First-principles data

Calculations on K2AgBiI6 (Fm-3m) with DFT (PBEsol) yield a lattice constant a of 11.88 Å, a density of 4.580 g/cm³ and a mean distance to the nearest neighbour of 3.176 Å.

Calculations on KSb2 (C2/m) with r2SCAN meta-GGA yield a density of states within about 0.4 eV of the Fermi level of 0.330 states/eV per atom.

With DFT-LDA, we obtain for MgZn2O3 (P63mc) (remark: doubtful: it includes the strain energy of another functional's geometry) a formation energy of -2.00 eV/atom.

Calculations on Ti3Mo5 (C2/m) with EAM (force field) yield a shear modulus (Hill average) of 85.99 GPa and a Young's modulus (Hill average) of 223.6 GPa.

With DFT (PBEsol), we obtain for TiCo (Pm-3m) (+1.5% (001) biaxial strain, out-of-plane dimension fixed) a density of states within about 0.2 eV of the Fermi level of 1.089 states/eV per atom, a mean Fermi velocity of 3.109 10⁵ m/s, a spin polarisation near the Fermi level of 18.55 %, a largest spin moment on one atom of 0.825 μB, an energy relative to the unstrained cell of 5.709 meV/atom and a mean in-plane stress, positive in tension of 5.676 GPa.

With PET-OMat-S (machine-learned potential), we obtain for beta-molybdenum disilicide (P6222) a volume of 13.5 Å³/atom. In the lab, MoSi2 (I4/mmm) shows a volume of 13.42 Å³/atom (diffraction).

Calculations on sinoite (disilicon dinitride oxide) (+2% uniaxial deformation along [100]) with DFT (PBE) yield a volume of 12.3 Å³/atom. Measurements on unstrained Si2N2O (Cmc21) find a volume of 11.82 Å³/atom (diffraction).

With DFT (PBEsol), we obtain for Na2PtO2 (Immm) (+1% uniaxial deformation along [001]) a calculated band gap of 1.45 eV.

With DFT (PBEsol), we obtain for Cu2HgBr4 (I-42m) a shear modulus (Hill average) of 6.57 GPa, a Young's modulus (Hill average) of 17.63 GPa, an elastic constant C11 of 27.22 GPa, an elastic constant C12 of 20.35 GPa, an elastic constant C13 of 14.40 GPa and an elastic constant C33 of 20.30 GPa.

Calculations on InGaO3 (Cm) (-3.6% uniaxial deformation along [010]) with DFT (PBE) yield a calculated band gap of 1.20 eV. In the lab, unstrained InGaO3 (β-Ga2O3 type, C2/m) shows a band gap of 3.3 eV (approximate).

With MACE-MPA-0 (machine-learned potential), we obtain for Sc4CuAgAl2 (P4/mmm) an elastic constant C44 of 71.33 GPa.

With SevenNet-0 (machine-learned potential), we obtain for Zr3Nb2N5 (R-3m) a lowest optical phonon at the zone centre (negative if imaginary) of 89.38 cm⁻¹.

Calculations on Pb2TiNbO6 (P4/mmm) (-4.5% strain along [110], no Poisson relaxation) with MACE-MPA-0 (machine-learned potential) yield an energy relative to the unstrained cell of 23.44 meV/atom and a uniaxial stress, positive in tension of -13.36 GPa.

Calculations on TiRuCN (R3m) with DFT (PBE) yield a formation energy of -0.41 eV/atom.

Calculations on InGaS3 (C2/m) (-0.5% biaxial strain in the (001) plane) with PET-OMAD-S (machine-learned potential) yield an energy relative to the unstrained cell of 0.404 meV/atom and a mean in-plane stress, positive in tension of -0.623 GPa.

With DFT (PBEsol), we obtain for YLaSi2O7 (C2) a volume of 13.6 Å³/atom.

Calculations on AgAl (R-3m) (+1.2% equibiaxial strain in (0001)) with EAM (force field) (remark: doubtful: it relaxed to a cell whose proportions differ from the given one's by over 8%) yield a volume of 16.8 Å³/atom.

With rev-vdW-DF2, we obtain for RuCoSi2 (P21) a calculated band gap of 0.00 eV.

Calculations on Ag2S (Cmce) with rev-vdW-DF2 yield a calculated band gap of 0.00 eV. When Ag2S (P21/c) is measured, the band gap is 1.0 eV (300 K).

With HSE06@PBE, we obtain for In3Al3P2As4 (Cm) a calculated smallest direct gap of 1.645 eV.

Calculations on Cu2PtO2 (C2/c) with DFT (PBEsol) yield a density of 9.677 g/cm³, a mean distance to the nearest neighbour of 1.854 Å, a lattice constant a of 6.254 Å, a lattice constant b of 8.505 Å, a lattice constant c of 5.438 Å and a β of the conventional cell of 122.8 °.

Calculations on Li4YNbO6 (C2) with DFT-LDA (remark: doubtful: it includes the strain energy of another functional's geometry) yield a formation energy of -2.90 eV/atom.

Calculations on Cu (copper) with optB88-vdW yield a density of states within about 0.2 eV of the Fermi level of 0.296 states/eV per atom, a mean Fermi velocity of 11.18 10⁵ m/s, a shear modulus (Hill average) of 47.66 GPa, a Young's modulus (Hill average) of 128.4 GPa, an elastic constant C11 of 174.1 GPa and an elastic constant C12 of 123.3 GPa. As measured, it has a shear modulus of 48 GPa (fcc), a Young's modulus of 130 GPa (fcc, 298 K), a C11 of 168 GPa (fcc, single crystal) and a C12 of 121.4 GPa (cubic, single crystal, 298 K).

Calculations on a two-dimensional crystal of IrRuCl6 (uniaxial ε = -1% along the shortest lattice translation) with PW91 yield a density of states within about 0.2 eV of the Fermi level of 0.851 states/eV per atom, a spin polarisation near the Fermi level of -92.98 % and a largest spin moment on one atom of 0.682 μB.